DFT-PBEsol run on TiCo6Ge6 [P6/mmm], ε_biax = -3.6% in the (11-20) plane finished: computed bandgap energy = 0.0 eV
WC run on PbZrO3 (PZO) [Pm-3m], at p = 5 GPa finished: computed bandgap energy = 2.4 eV
MACE-MPA-0 (machine-learned potential) run on ordered K0.5Rb0.5Au [Fm-3m], ε_biax = -0.8% in the (001) plane finished: strain energy = 0.326 meV per atom, average of the two in-plane principal stresses (tension taken as positive) = -0.191 GPa
PBE+D3(BJ) run on stannite Cu2ZnGeTe4 finished: average volume per atom = 27 A^3/atom
PET-OMat-S (machine-learned potential) run on Mg2Pt [P6222] finished: Voigt–Reuss–Hill shear modulus = 31.87 GPa, Hill-averaged Young's modulus = 84.07 GPa, C11 = 139.2 GPa, C12 = 56.03 GPa, C13 = 42.65 GPa, C33 = 136.9 GPa
MACE-MPA-0 (machine-learned potential) run on HgZn3S3Se [P3m1], +2% uniaxial strain along [1-100] finished: average volume per atom = 23 A^3/atom
rev-vdW-DF2 run on ordered Mo0.25W0.75Te2 [Imm2] finished: longest Te–neighbour distance in the first coordination sphere = 2.737 Å
DFT-PBEsol run on Be12Ta [I4/mmm] finished: average volume per atom = 9 A^3/atom
DFT-PBEsol run on NiAgCu2 [P2], ε_biax = +4.5% in the (001) plane finished: average volume per atom = 13 A^3/atom
PBE+U run on MgZnO2 [P-6m2], -1.5% biaxial strain in the (10-10) plane finished: computed bandgap energy = 1.8 eV [lab value: MgZnO2 (alloy, P63mc): band gap 4.5 eV (film)]
DFT-PBEsol run on AgPO3 [Fd-3m] (remark: doubtful) finished: directionally averaged hole effective mass (harmonic mean) = 1.541 mₑ
PBE+D3(BJ) run on ordered ReS1.5Se0.5 [P3m1] finished: average volume per atom = 17 A^3/atom
DFT-PBE run on ScAl3O6 [P-3m1], at 12 GPa (remark: without LO-TO splitting) finished: top zone-centre optical mode = 795 cm-1
DFT-PBE run on antifluorite magnesium plumbide finished: lowest Γ-point phonon frequency excluding acoustic modes (imaginary reported as negative) = 164.9 cm-1
MACE-MPA-0 (machine-learned potential) run on ordered Na0.5Li0.5CuO2 [P-1], ε_biax = +1% in the (010) plane finished: average volume per atom = 11 A^3/atom
HSE03 run on CdPbO2, sheet, -1% biaxial strain in its plane finished: computed min. direct gap = 3.648 eV